- hexagonal PbRh (space group P6_3/mmc, no. 194): r²SCAN volume 20.6 Å³/atom [experiment: PbRh (P6/mmm): volume = 20.61 Å³/atom (diffraction)]
- RbCuCl2 (space group Pa-3): r²SCAN G 3 GPa, modulus of elasticity in tension 8 GPa
- KTl2ScF6 (space group I4/m): r²SCAN enthalpy of formation -3.10 eV per atom
- orthorhombic Mn2CuNaS3 (space group Fmmm, no. 69): GGA-PBE volume 20.2 Å³/atom
- monoclinic MgBrCl (space group P2_1/c, no. 14): a fit to the RPA's screening (on r2SCAN's bands) inverse screening radius 1.27 Å⁻¹
- cubic SnFeRu2 (space group Fm-3m, no. 225): GGA-PBE enthalpy of formation 0.01 eV per atom
- orthorhombic InNaK2P2 (space group Ibam, no. 72): HSE magnetic moment per atom 0.00 μ_B/atom
- orthorhombic BeMg2N2 (space group Ibam, no. 72): r²SCAN magnetic moment per atom 0.00 μ_B/atom